Simulation summary

Formula & Space group & System & Functional & Remark & Result & measured \\
\hline
MnPTe3 & - & sheet, +3% biaxial strain in its plane & DFT (LDA) & - & average nearest-neighbor distance 2.505 angstrom; geometric thickness (center to center of the outermost atoms) 2.974 angstrom; minimum first-shell coordination distance d$_{min}$ of Mn 2.587 angstrom; longest Mn bond length in the first coordination shell 2.587 angstrom & - \\
VSnS4 & P3m1 & - & PBE+D3(BJ) & - & maximum site-projected spin moment 1.108 μ_B & - \\
GeSb2SeTe3 & - & sheet, +1% biaxial strain in its plane & DFT-PBEsol & - & E(ε) − E(0) 1.487 meV atom⁻¹; average in-plane stress σ$_{2D}$ (+ tensile, − compressive) 1.139 N/m & - \\
AgNi2F7 & C2/c & - & PBE+U & - & volume 12.6 Å³ per atom & - \\
Cd$_{3}$Mg$_{4}$S$_{4}$Se$_{3}$ & R3m, rhombohedral & under biaxial strain of +2.4% in the (11-20) plane, other dimensions fixed & DFT-PBEsol & doubtful: the differences between the cells may be largely numerical noise or rounding & direction-averaged hole mass m$_{h}$ (harmonic mean) 0.434 m₀ & - \\
HfZrTi$_{2}$S$_{8}$ & Pmm2, orthorhombic & - & MACE-MPA-0+D3(BJ) (machine-learned potential) & - & softest optical mode frequency at q = 0 (negative if unstable) -68.90 1/cm & - \\
BiAsN$_{2}$F$_{2}$ & C2/c, monoclinic & under +3% shear between [001] and [010] & PBE+D3(BJ) & - & average nearest-neighbor distance 1.833 angstrom; minimum first-shell coordination distance d$_{min}$ of As 1.730 angstrom; longest As bond length in the first coordination shell 1.802 angstrom & - \\
chalcopyrite copper indium diselenide & I-42d, tetragonal & under biaxial strain of +2% in the (001) plane, other dimensions fixed & DFT-PBE & - & E(ε) − E(0) 6.344 meV atom⁻¹; mean in-plane stress (negative in compression) 2.101 GPa & - \\
ordered Cd$_{0.5}$Zn$_{0.5}$Se & R3m, rhombohedral & - & AM05 & - & volume 25.5 Å³ per atom & - \\
nickel disilicide & I4/mcm, tetragonal & +0.8% isotropic strain within the (001) plane & MACE-MPA-0 (machine-learned potential) & - & volume 12.8 Å³ per atom & unstrained NiSi2 (Fm-3m): volume 13.17 Å³/atom (diffraction) \\
stannite copper cadmium tin selenide & I-42m, tetragonal & - & DFT-PBEsol & - & volume 24.1 Å³ per atom & volume 24.26 Å³/atom (diffraction) \\
ordered Ge$_{0.5}$Si$_{0.5}$N & P3m1, trigonal & - & MACE-MPA-0+D3(BJ) (machine-learned potential) & - & volume 12.9 Å³ per atom & - \\
ordered Si$_{0.625}$Ge$_{0.375}$ & P-43m, cubic & +1.2% isotropic strain within the (111) plane & MACE-MPA-0 (machine-learned potential) & - & volume 21.8 Å³ per atom & - \\
CuAsCl$_{4}$ & C2/m, monoclinic & - & PBE+D3(BJ) & doubtful & direction-averaged hole mass m$_{h}$ (harmonic mean) 2.162 m₀ & - \\
CoNi$_{3}$Ge$_{2}$Si$_{2}$ & Pmm2, orthorhombic & - & DFT-PBEsol & - & volume 11.9 Å³ per atom & - \\
GeZrTa₂O₈ & P4̄m2 & same cell size and shape as HfZrTa₂O₈ & DFT-PBE & - & computed band gap E$_{g}$ 0.31 eV & - \\
TiZr$_{2}$NbSi$_{4}$ & Pmmm, orthorhombic & - & DFT-PBEsol & - & longest Si bond length in the first coordination shell 3.046 angstrom & - \\
MgZn$_{2}$Se$_{3}$ & P3m1, trigonal & - & DFT-PBE & - & bulk modulus K 53 GPa & - \\
WTiSSe$_{3}$ & P3m1, trigonal & -4.5% isotropic strain within the (0001) plane & PBE+D3(BJ) & - & unit-cell edge length a 3.165 angstrom; lattice constant c 12.74 angstrom; mass per unit volume 7.525 g cm⁻³; average nearest-neighbor distance 2.476 angstrom; minimum first-shell coordination distance d$_{min}$ of Se 2.507 angstrom; longest Se bond length in the first coordination shell 2.525 angstrom & - \\
In2AgZn & Fm-3m & - & rev-vdW-DF2 & - & electronic DOS in a window of about ±0.2 eV centered on the Fermi energy 0.397 states/eV per atom; Fermi-surface average of v$_{F}$ 13.98 10⁵ m/s; c$_{11}$ 43.83 GPa; c$_{12}$ 50.48 GPa; c$_{44}$ 5.12 GPa & - \\
SnGeO4 & Cmmm & +1.5% uniaxial strain along [100] & DFT-PBE & - & E(ε) − E(0) 2.170 meV atom⁻¹; σ (uniaxial, tension positive) 4.471 GPa & - \\
hexagonal diamond tin & - & - & DFT (LDA) & - & c$_{33}$ 101.6 GPa; c$_{44}$ 22.61 GPa & - \\
CuIn$_{5}$S$_{4}$Se$_{4}$ & Cmm2, orthorhombic & - & RPBE & doubtful: the gap is so narrow that the bands may be inverted & electron effective mass 0.13 m₀ & - \\
Ti$_{3}$SiO$_{8}$ & C2/m, monoclinic & -2% isotropic strain within the (001) plane & DFT-PBEsol & - & unit-cell edge length a 8.758 angstrom; lattice parameter b 5.667 angstrom; lattice constant c 4.610 angstrom; mass per unit volume 4.351 g cm⁻³; average nearest-neighbor distance 1.841 angstrom; minimum first-shell coordination distance d$_{min}$ of O 1.772 angstrom & - \\
Ba$_{2}$ZrTiO$_{6}$ & Pmm2, orthorhombic & -1% isotropic strain within the (001) plane & DFT-PBEsol & - & E(ε) − E(0) 3.179 meV atom⁻¹; mean in-plane stress (negative in compression) -3.509 GPa & - \\
LaScHf2O7 & C2 & +1.6% uniaxial strain along [010], other dimensions held & DFT-PBEsol & - & electron effective mass 0.51 m₀ & - \\
InScO$_{3}$ & R3c, rhombohedral & pressurized to 10 GPa & DFT-PBEsol & - & volume 11.6 Å³ per atom & - \\
ordered GeTe$_{0.25}$Se$_{0.75}$ & R3m, rhombohedral & - & DFT-PBEsol & - & G$_{Hill}$ 32.09 GPa; Young's modulus (Voigt–Reuss–Hill average) 78.63 GPa; c$_{11}$ 109.6 GPa; c$_{12}$ 25.65 GPa; c$_{13}$ 30.13 GPa; c$_{33}$ 56.51 GPa & - \\
ZrPtS$_{2}$Se$_{2}$ & P2/m, monoclinic & - & DFT (r2SCAN) & doubtful & electron effective mass 0.46 m₀ & - \\
wurtzite zinc oxide & P6$_{3}$mc, hexagonal & - & MS2 & - & volume 11.9 Å³ per atom & volume 11.90 Å³/atom (293 K, diffraction) \\
ordered Ti$_{0.25}$Zr$_{0.75}$O$_{2}$ & P2/m, monoclinic & - & DFT-PBEsol & - & mass per unit volume 5.139 g cm⁻³; average nearest-neighbor distance 2.033 angstrom; unit-cell edge length a 4.776 angstrom; lattice parameter b 3.179 angstrom; lattice constant c 9.568 angstrom; conventional unit cell angle β 90.39 degrees & - \\
PdNiGeSi & Pm, monoclinic & -3% axial strain in the [100] direction & DFT (r2SCAN) & - & unit-cell edge length a 5.310 angstrom; lattice parameter b 3.493 angstrom; lattice constant c 12.03 angstrom; mass per unit volume 7.911 g cm⁻³; average nearest-neighbor distance 2.359 angstrom; minimum first-shell coordination distance d$_{min}$ of Pd 2.376 angstrom & - \\